C3 Cr2 Y2 in C2/m (+1% equibiaxial strain in (001)) was studied in r²SCAN+rVV10+SOC, where its density of states within about 0.2 eV of the Fermi level equals 0.638 states/eV per atom.
Al1 La1 O1 Si1 in P6_3mc was studied in PBEsol, where its theoretical band gap equals 0.45 eV.
Ta2WMo6 in C2/m (+1% uniaxial strain along [001]) was studied in EAM (force field), where its energy relative to the unstrained cell equals 1.468 meV/atom and its uniaxial stress, positive in tension equals 2.916 GPa.
B1 In1 N1 P1 in C2/m was studied in r²SCAN+rVV10, where its formation energy equals -0.24 eV per atom.
In8 La2 Rh1 in P4/mmm was studied in PET-OMat-S (machine-learned potential), where its volume equals 25.7 Å³ per atom. As measured, it has a volume of 24.77 Å³/atom (293 K, diffraction).
33R-carborundum in R3m (+2.4% equibiaxial strain in (10-10)) was studied in PBEsol, where its mean electron effective mass equals 0.49 electron masses. Experimentally, unstrained SiC (phase not stated) has an electron mass of 0.6 m_e.
Within DD-RSH-CAM, WOCl4 in I4 is found to have a theoretical band gap of 3.63 eV.
In4 Ni1 Pd2 in R-3m was studied in r2SCAN, where its formation energy equals -0.30 eV per atom.
Al5 Co6 Ga3 in Pm (ordering with Pm symmetry, 75% of pairs unlike) was studied in LDA, where its density of states within about 0.4 eV of the Fermi level equals 0.709 states/eV per atom.
FePt6Ag in P4/mmm was studied in EAM (force field), where its elastic constant C44 equals 86.83 GPa, its Poisson's ratio (Hill average) equals 0.380, its longitudinal speed of sound in a polycrystal equals 4.303 km/s, its transverse speed of sound in a polycrystal equals 1.895 km/s and its elastic Debye temperature equals 261.2 K.
Br1 F3 Tl4 in Pmmm was studied in PBEsol, where its volume equals 25.1 Å³ per atom.
Co1 Mo1 Ru1 in Amm2 (-1% equibiaxial strain in (001)) was studied in r2SCAN, where its lattice constant a equals 4.182 Å, its lattice constant b equals 2.643 Å, its lattice constant c equals 13.98 Å, its density equals 11.00 g/cm³, its mean distance to the nearest neighbour equals 2.568 Å and its shortest distance from Mo to its first shell of neighbours equals 2.560 Å.